DFT results

[r2SCAN meta-GGA] K3AsP2 (space group C2/c), +0.8% uniaxial strain along [100] (remark: doubtful): hole conductivity effective mass (directional harmonic mean) = 2.475 m_0
[r2SCAN meta-GGA] Hg4S3Te (space group Pm): atomic volume = 28.3 Å3/atom
[r2SCAN meta-GGA] V6SnPb (space group Pm-3): bulk modulus K = 171 GPa
[HSE06 hybrid DFT] Sr3SiO (space group Pnma), +0.75% shear strain between [100] and [010]: calculated Eg = 0.84 eV; vs expt.: Sr3SiO (Pnma): optical gap = 0.84 eV (from a Tauc plot for a direct gap, at room temperature, by diffuse reflectance, on a pressed powder)
[r2SCAN meta-GGA] HfO3 (space group Cmcm): calculated Eg = 3.57 eV
[r2SCAN meta-GGA] AuInGeSe2S2 (space group C2), +0.8% uniaxial strain along [100]: atomic volume = 24.8 Å3/atom
[r2SCAN+D3(BJ)] LiO2F (space group P42/ncm): electron band mass = 3.42 m_0
[GGA-PBEsol] Pd5AuIn3 (space group P63/mcm), at 2.5 GPa: atomic volume = 16.4 Å3/atom
[r2SCAN+D4] C16H11IO (space group P1): calculated minimum direct energy gap = 2.274 eV
[GGA-PBEsol] Ti2Rh2Co2ZnAl (space group Imma): heat of formation = -0.69 eV atom⁻¹
[PBEsol+DMFT] GdNi2P2 (space group I4/mmm) (remark: 4f levels left out): calculated Eg = 0.00 eV
[rVV10] niobium disulphide (space group Pa-3): density of states within about 0.4 eV of the Fermi energy = 1.050 states/eV per atom, VRH shear modulus G = 33.94 GPa, modulus of elasticity (Hill average) = 92.80 GPa, relative energy E_rel (reference: P63/mmc structure) = 350.9 meV atom⁻¹, Poisson's ratio (Voigt–Reuss–Hill average) = 0.367, aggregate compressional wave velocity VP = 5.999 km s⁻¹
[r2SCAN+D3(BJ)] ZrSnPtSe6 (space group P3m1): heat of formation = -0.82 eV atom⁻¹
[r2SCAN meta-GGA] Ga4Al4Sb5As3 (space group P3m1): heat of formation = -0.31 eV atom⁻¹
[OFR2] Ba2Pd3O5 (space group Cmmm): density of states within about 0.2 eV of the Fermi energy = 0.635 states/eV per atom
[GGA-PBEsol] YScCu2O4 (space group P-3m1), -1.2% biaxial strain in the (0001) plane: E_strained − E_unstrained = 2.842 meV atom⁻¹, direction-averaged in-plane stress σip (positive for tension) = -2.521 GPa
[r2SCAN-L] HfTiRhAu3 (space group P4mm): R at 589 nm = 51.76 %, refractive index at 589 nm = 4.147, imaginary refractive index (589 nm) = 2.810, refractive index at 193 nm = 1.432, imaginary refractive index (193 nm) = 2.420
[mBJ] MgYNO (space group Pca21), on the lattice of MgLaNO (remark: doubtful): electron band mass = 1.24 m_0
[AM05+SOC] UAu2 (space group Cmmm): net magnetization = 0.00 μ_B/atom
[r2SCAN+rVV10] PbSiC2 (space group Pmm2), at 2 GPa: lattice parameter a = 2.663 Å, unit-cell parameter b = 3.113 Å, unit cell dimension c = 7.296 Å, crystal density = 7.120 g cm⁻³, mean distance to the closest neighbouring atom = 1.884 Å, min. Pb–1NN distance = 2.517 Å
[GGA-PBEsol] Pd4Al3Ga3 (space group Pc): atomic volume = 15.9 Å3/atom
[r2SCAN meta-GGA] MnCoSi (space group P-62m) (remark: doubtful: it includes the strain energy of another functional's geometry): heat of formation = -0.42 eV atom⁻¹
[SevenNet-0 (machine-learned potential)] Tl2Li2SeTe (space group P4mm): elastic stiffness coefficient c44 = 1.86 GPa, Poisson's ratio (Voigt–Reuss–Hill average) = 0.415
[DFT-LDA] MnCdS2 (space group P-4m2) (remark: not the ground state): largest single-site spin moment (m_max) = 4.208 μ_B